compound	symmetry	case	experimental value	method	remark	result
D023 ZrAl₃	-	-	volume = 17.28 Å³/atom (diffraction)	DFT (LDA)	-	volume 16.5 A^3/atom
C3 N1 Nb4	Fmm2, orthorhombic	-	-	PET-OMat-S (machine-learned potential)	-	volume 11.6 A^3/atom
Ge1 O8 Pb2 Si1	C2/m, monoclinic	keeping the Sn₂GeSiO₈ lattice	-	DFT-PBE	doubtful: a control may not isolate what it is meant to, or may not be quite as described	theoretical energy band gap 0.72 eV
Ga3 In1 N6 Sc2	P31m, trigonal	-	-	PET-OMat-S (machine-learned potential)	-	bulk modulus B_0 140 GPa
C1 Ge1 O1 Sn1	P3m1, trigonal	-	-	LAK	doubtful: it includes the strain energy of another functional's geometry	E_f -0.08 eV/atom
Al1 Ga3 P5 Tl1	R3m, rhombohedral	-	-	hybrid DFT (HSE06)	-	theoretical minimum direct band gap 1.431 eV
ordered Hg₀.₂Zn₀.₈S	R3m, rhombohedral	-	-	PET-MAD-S 1.6 (machine-learned potential)	-	E_f -0.84 eV/atom
C1 Hf2 Mo1 N2	P3̄m1, trigonal	-	-	DFT (r2SCAN)	-	volume 11.3 A^3/atom
HfSiCN	R3m	-	-	DFT-PBEsol	-	E_f -0.58 eV/atom
Ge1 In2 O7 Si1	Cm, monoclinic	+1.5% isotropic strain within the (001) plane	-	DFT (r2SCAN)	-	theoretical minimum direct band gap 3.006 eV
cubic SrF2	Fm-3m	+1% biaxial strain in the (110) plane	unstrained SrF2 (fluorite, Fm-3m): highest zone-centre phonon = 383 cm⁻¹ (300 K)	PBE+D3(BJ)+SOC	without LO-TO splitting	highest phonon wavenumber at q = 0 (without LO–TO splitting) 293 cm-1
Bi1 O6 Tl1 W2	Pmm2, orthorhombic	-	-	DFT (r2SCAN)	-	density 11.02 g/cc; mean NN distance 2.111 Å; unit-cell parameter a 4.148 Å; cell parameter along the b axis 8.105 Å; lattice parameter c 3.931 Å; avg. NN distance at the W site (6 neighbors) 2.034 Å
W3Ru8Al	R3m	on the lattice of Nb3Ru8Al	-	revPBE	-	D(E) averaged from about 0.4 eV below to about 0.4 eV above E_F 1.199 states/eV per atom
C1 N3 Ti4	C2/m, monoclinic	-1.2% isotropic strain within the (001) plane	-	DFT (r2SCAN)	-	D(E) averaged from about 0.2 eV below to about 0.2 eV above E_F 0.351 states/eV per atom
C3 Ta2 Zr1	P3̄m1, trigonal	under uniaxial strain of +2.4% in the [0001] direction, other dimensions fixed	-	DFT (r2SCAN)	-	theoretical energy band gap 0.00 eV
Cu1 I1 Mg1 P1	Pmm2, orthorhombic	-	-	DFT-PBEsol	-	E_f -0.28 eV/atom
Lu4Ti3O12	R-3	at 4 GPa	-	HSEsol	-	theoretical minimum direct band gap 4.178 eV
As1 Ga1 In1 P1	I2₁2₁2₁, orthorhombic	-	-	TPSS	-	theoretical energy band gap 0.58 eV
SbAlP2	R3m	-	-	PET-OMAD-S (machine-learned potential)	-	C11 87.14 GPa; C12 31.86 GPa; C13 17.11 GPa; C33 44.50 GPa; C44 -17.37 GPa
N5 Sc4 Y1	Immm, orthorhombic	-	-	DFT-PBEsol	-	arithmetic mean of the Voigt and Reuss shear moduli 152.5 GPa; E_VRH 365.1 GPa; Hill-averaged Poisson ratio 0.197; longitudinal sound velocity v_l (polycrystalline) 9.209 km/s; speed of sound (shear waves, polycrystal) 5.656 km/s; Debye temperature from elastic constants 816.3 K
Al3 As1 P2	P3m1, trigonal	-	-	WC	-	directionally averaged hole effective mass (harmonic mean) 0.306 m0
ordered Zr₀.₂₅Ti₀.₇₅Se₂	P4̄m2, tetragonal	+1% isotropic strain within the (100) plane	-	rev-vdW-DF2	-	D(E) averaged from about 0.4 eV below to about 0.4 eV above E_F 0.423 states/eV per atom
Al3 Sc2 Ta2	P6/mmm, hexagonal	ε_biax = +1% in the (0001) plane, all other strains zero	-	DFT (LDA)	-	theoretical energy band gap 0.00 eV
Ga1 In5 Sb6	C2/m, monoclinic	-	-	DFT-PBEsol	doubtful	D(E) averaged from about 0.4 eV below to about 0.4 eV above E_F 0.545 states/eV per atom
As3 Tl4	R3̄m, rhombohedral	-	-	PET-OMat-S (machine-learned potential)	-	E_f 0.17 eV/atom
ScGaP2O8	P-4	-1% biaxial strain in the (001) plane	-	DFT-PBEsol	-	unit-cell parameter a 5.119 Å; lattice parameter c 7.768 Å; density 2.485 g/cc; mean NN distance 1.599 Å; min. Sc–1NN distance 1.954 Å; longest Sc–neighbour distance in the first coordination sphere 1.954 Å
H2 Nb1 O6 Ta1	R3̄, rhombohedral	-	-	DFT (LDA)	-	theoretical minimum direct band gap 2.642 eV
bct Si	I4/mmm	-	Si (phase not stated): smallest direct gap = 3.4 eV (4 K)	hybrid DFT (HSE06)	doubtful: the step to a band edge, which was taken from another method's bands, may not hold here	theoretical minimum direct band gap 0.967 eV
Hg1 Pb3 S3 Se1	Pm, monoclinic	-	-	DFT-PBEsol	-	avg. NN distance at the Pb site (4 neighbors) 2.864 Å
LiFeF4	I41/amd	-	-	DFT-PBE	not the ground state	volume 11.7 A^3/atom
B1 N2 Sc1	R3m, rhombohedral	keeping the InBN₂ lattice	-	hybrid DFT (HSE06)	-	theoretical minimum direct band gap 3.898 eV
ordered In₀.₅Ga₀.₅S	P6₃mc, hexagonal	-	-	PBE+D3(BJ)	-	directionally averaged hole effective mass (harmonic mean) 0.312 m0; arithmetic mean of the Voigt and Reuss shear moduli 18.71 GPa; E_VRH 46.97 GPa; C11 88.34 GPa; C12 26.22 GPa